Computed values

Experimentally, BN (F-43m) has a volume of 5.91 Å³/atom (diffraction). PET-OMat-S+D3(BJ) (machine-learned potential) gives w-boron nitride a mean atomic volume of 5.9 Å3/atom.